Computed values

PbNb<sub>2</sub>O<sub>6</sub> (lead metaniobate) (No. 147) by r2SCAN+rVV10 => volume 14 Å³ per atom [experimental value: PbNb2O6 (R3m): volume 13.62 Å³/atom (diffraction)]
InCaNaSb<sub>2</sub> (No. 36) by HSE06 => volume 29 Å³ per atom
Ag<sub>3</sub>Pt<sub>2</sub>La (No. 191) by r2SCAN => volume 20 Å³ per atom
PdNiSb<sub>2</sub> (No. 164) by r2SCAN+rVV10 => volume 19 Å³ per atom
α-lithium ditellurite by r2SCAN+rVV10 => volume 14 Å³ per atom [experimental value: volume 13.79 Å³/atom (diffraction)]
IO2F (Cc) by r2SCAN => volume 17 Å³ per atom
LaAu2In2 (I4/mmm) by r2SCAN => volume 24 Å³ per atom
RuCeC<sub>2</sub> (No. 63) by r2SCAN => volume 13 Å³ per atom